Simulation summary

Within HISS, cubic HgRb₂F₆ (Fm-3m, #225) (remark: doubtful: the run may have ended in a false, metastable or unconverged electronic or spin state; without LO-TO splitting) is found to have a highest-frequency Γ mode without LO–TO splitting of 499 cm⁻¹.
monoclinic Zn₆Se₅O (Pm, #6) was studied in SevenNet-0 (machine-learned potential), where its volume per atom equals 21.5 Å^3/atom.
Within vdW-DF2, tetragonal NiRh (P4/mmm, #123) is found to have a volume per atom of 13.7 Å^3/atom.
rhombohedral InTlYCsI₆ (R3, #146) was studied in PET-OMat-S (machine-learned potential), where its formation enthalpy equals -1.25 eV/atom.
Within PET-OMAD-S+D3(BJ) (machine-learned potential), MgHg2Zn5Te8 (P3m1) (remark: without LO-TO splitting) is found to have a highest-frequency Γ mode without LO–TO splitting of 293 cm⁻¹.
orthorhombic WInO₄ (Cmmm, #65) was studied in DFT-LDA (remark: doubtful: it includes the strain energy of another functional's geometry), where its formation enthalpy equals -2.17 eV/atom.
Within HSE06+D3(BJ), trigonal antimony sulfobromide (P3m1, #156) is found to have a calculated direct band gap of 1.897 eV. When SbSBr (Pnma) is measured, the optical gap is 2.22 eV (optical absorption).
Within PBEsol+DMFT, tetragonal FePdOTe (P4/nmm, #129) (at 4.5 GPa) is found to have a calculated band-gap energy of 0.00 eV.
Within r2SCAN meta-GGA, Cu3BS4 (I-42m) is found to have a bulk resistivity at room temperature of 31.4 μΩ·cm.
hexagonal yttrium indium oxide (P6₃/mmc, #194) (with the lattice vectors of LaInO₃) was studied in r2SCAN meta-GGA (remark: without LO-TO splitting), where its highest-frequency Γ mode without LO–TO splitting equals 578 cm⁻¹. In experiments on unstrained YInO3 (P63cm), the highest zone-centre phonon is 611 cm⁻¹ (powder, 295 K, Raman).
Within HSE06 hybrid DFT, triclinic Hg₃CdBeTe₅ (P1, #1) is found to have a formation enthalpy of -0.37 eV/atom.
monoclinic PbCa₂Br₆ (C2/m, #12) was studied in r2SCAN+rVV10, where its formation enthalpy equals -2.08 eV/atom.
Within evGW@r2SCAN, tetragonal MgLi₂H₄ (I4/mmm, #139) is found to have a calculated direct band gap of 7.332 eV.
Within rev-vdW-DF2, tetragonal SnInZn₄Zr₆ (I4/mmm, #139) (remark: doubtful: it includes the strain energy of another functional's geometry) is found to have a mixing energy relative to Zr₃Zn₂In and Zr₃Zn₂Sn in the P4/mmm structure of -9.049 meV atom⁻¹.
Within SevenNet-0 (machine-learned potential), Co9AlGa2 (Immm) is found to have a volume per atom of 11.4 Å^3/atom.
Within HSE06 hybrid DFT, orthorhombic distrontium cuprate (Immm, #71) (+1% biaxial strain parallel to (010)) is found to have a lowest zone-center optical phonon frequency (negative if imaginary) of 114.2 cm⁻¹.